With rigid-ion Morse (force field), we obtain for Ca2O6SnTi in P4/mmm, No. 123 an elastic constant C44 of 96.83 GPa, a Poisson's ratio (Hill average) of 0.252, a longitudinal speed of sound in a polycrystal of 8.004 km/s, a transverse speed of sound in a polycrystal of 4.612 km/s and an elastic Debye temperature of 662.5 K.
With PBEsol0, we obtain for Na4GeO3 in Cc a calculated smallest direct gap of 3.665 eV.
As measured, AlP (F-43m) has a Debye temperature of 687 K (300 K). With r2SCAN, we obtain for zinc-blende AlP in F-43m a longitudinal speed of sound in a polycrystal of 8.249 km/s, a transverse speed of sound in a polycrystal of 4.694 km/s and an elastic Debye temperature of 567.1 K.
With r2SCAN, we obtain for ordered Zr0.5Ti0.5N in R-3m, No. 166 (-3.6% biaxial strain parallel to (0001), zero out-of-plane strain) a density of states within about 0.2 eV of the Fermi level of 0.348 states/eV per atom.
Calculations on CoGePt3Si3 in Pm, No. 6 (ε_biax = -2% in the (010) plane) with PBE yield a density of states within about 0.2 eV of the Fermi level of 0.280 states/eV per atom, an energy relative to the unstrained cell of 8.578 meV/atom and a mean in-plane stress, positive in tension of -4.610 GPa.
With LAK, we obtain for ordered MnP0.5As0.5 in Pmc2_1, No. 26 a calculated band gap of 0.0 eV.
With SevenNet-l3i5+D3(BJ) (machine-learned potential), we obtain for Cu2InAlTe4 in I-4 a volume of 28 Å³/atom.
With PBEsol, we obtain for FeMnPt2 in I-4m2, No. 119 (uniaxially strained by -1.5% along [001]) a density of states within about 0.2 eV of the Fermi level of 0.748 states/eV per atom, a mean Fermi velocity of 3.004 10⁵ m/s, a spin polarisation near the Fermi level of 55.30 % and a largest spin moment on one atom of 3.353 μB.
Calculations on MnH2O2 in P-3m1 (on the lattice of MgH2O2) with r²SCAN+rVV10 yield a shear modulus (Hill average) of 42.12 GPa, a Young's modulus (Hill average) of 111.4 GPa, an elastic constant C11 of 191.0 GPa, an elastic constant C12 of 97.82 GPa, an elastic constant C13 of 64.17 GPa and an elastic constant C33 of 132.8 GPa.
Experimentally, unstrained SZn (4H, P63mc) has a band gap of 3.85 eV. Calculations on 4H-SZn (ε_biax = +0.8% in the (10-10) plane) with LDA yield a calculated smallest direct gap of 2.308 eV.
Calculations on Cu3Cd3P4 in P-43m with TPSS yield a calculated band gap of 0.0 eV.
With PBE, we obtain for HfNbO8TaZr in Cmm2, No. 35 a density of 7.427 g/cm³, a mean distance to the nearest neighbour of 2.050 Å, a lattice constant a of 6.911 Å, a lattice constant b of 6.919 Å, a lattice constant c of 6.280 Å and a mean distance from the Zr site to its 6 nearest neighbours of 2.142 Å.
Calculations on AlAs (ε_biax = +1% in the (001) plane) with PBEsol yield a lowest optical phonon at the zone centre (negative if imaginary) of 347.1 cm⁻¹.
Calculations on Li2ZrWO6 in R3 (-0.5% biaxial strain in the (0001) plane) with PBEsol yield a strain normal to the (0001) plane of 0.325 %.
Calculations on Al2PAs in R3m with WC yield a formation energy of -0.5 eV/atom.
With PBEsol, we obtain for SrZrSi2 in Amm2 a lattice constant a of 3.770 Å, a lattice constant b of 4.046 Å, a lattice constant c of 11.48 Å, a density of 4.457 g/cm³, a mean distance to the nearest neighbour of 2.664 Å and a shortest distance from Zr to its first shell of neighbours of 2.796 Å.
Measurements on ClFPb (P4/nmm) find a band gap of 5.2 eV (single crystal, reflection spectroscopy). Calculations on matlockite ClFPb with LDA yield a calculated band gap of 3.1 eV.
Calculations on NbO10TaV2 in Amm2, No. 38 with HSE06 yield a calculated band gap of 2.8 eV.
Calculations on MgMn in Pm-3m, No. 221 with AM05 (remark: not the ground state) yield a magnetic moment of 1.7 μB/atom.
With HSE06@PBE, we obtain for I6PbSrTl2 in C2/m, No. 12 (ε_biax = -4.5% in the (001) plane) a calculated band gap of 3.1 eV.
With PBEsol, we obtain for CoGeNiSi in Pmm2, No. 25 a volume of 12 Å³/atom.
Calculations on GaIn2P3 in P3m1, No. 156 with MACE-MPA-0 (machine-learned potential) yield a formation energy of -0.3 eV/atom.
With PBEsol, we obtain for Sr2ZrSnO6 in I4/m a density of 5.914 g/cm³, a mean distance to the nearest neighbour of 2.169 Å, a lattice constant a of 5.720 Å, a lattice constant c of 8.258 Å and a shortest distance from Sn to another atom of 2.058 Å.
Calculations on CdO in P4_2/mnm, No. 136 with BLYP yield a lowest optical phonon at the zone centre (negative if imaginary) of 33.56 cm⁻¹.
Calculations on CaGaO6SrTa in I-4, No. 82 with MACE-MPA-0 (machine-learned potential) yield a volume of 12 Å³/atom.
Calculations on Al2Ga2PSb3 in Pm, No. 6 (+2.25% biaxial strain parallel to (001), zero out-of-plane strain) with PBEsol yield a mean distance to the nearest neighbour of 2.552 Å, a shortest distance from Ga to its first shell of neighbours of 2.418 Å and a longest distance from Ga to its first shell of neighbours of 2.728 Å.
Experimentally, GaN (hexagonal, P63mc) has a density of 6.07 g/cm³. With PBEsol, we obtain for GaN in P-6m2, No. 187 a density of 6.980 g/cm³, a mean distance to the nearest neighbour of 2.157 Å, a lattice constant a of 2.942 Å, a lattice constant c of 2.658 Å and a shortest distance from Ga to another atom of 2.157 Å.
Calculations on Na2SnMoO6 in R-3 with PET-OMat-S+D3(BJ) (machine-learned potential) (remark: without LO-TO splitting) yield a highest zone-center phonon of 843 cm-1.
Calculations on ordered Sn0.5Ge0.2Si0.3 in R3m, No. 160 (uniaxially strained by +3% along [0001]) with r²SCAN+rVV10 yield a calculated band gap of 0.0 eV.
With r²SCAN+rVV10, we obtain for BInNP in P-6m2, No. 187 a volume of 17 Å³/atom.
With PBEsol, we obtain for Cd4HgTe6Zn in Pm, No. 6 (uniaxially strained by +0.75% along [010]) an electron effective mass of 0.04 m_e.
Calculations on HfSi6Ti4Zr5 in Amm2, No. 38 with PBE yield a lattice constant a of 5.324 Å, a lattice constant b of 13.48 Å, a lattice constant c of 7.804 Å, a density of 5.899 g/cm³ and a mean distance to the nearest neighbour of 2.700 Å.